DFT results

Crystal; Space group; Functional; Volume at 300 K with vibrations by r2SCAN [Å³ per atom]; expt.
tetragonal dihafnium silicide; I4/mcm; r2SCAN, at 300 K with vibrations; 18.66; -
chalcopyrite cadmium silicon arsenide; I-42d; r2SCAN+rVV10, at 300 K with vibrations; 23.82; -
ReN2; P21/c; r2SCAN, at 300 K with vibrations; 9.01; -
InTaS2; P-6m2; r2SCAN, at 300 K with vibrations; 21.25; -
OsB; P-6m2; r2SCAN, at 300 K with vibrations; 10.39; -
Eu2IrGa3; P63/mmc; r2SCAN, at 300 K with vibrations; 20.10; volume 20.23 Å³/atom (293 K, diffraction)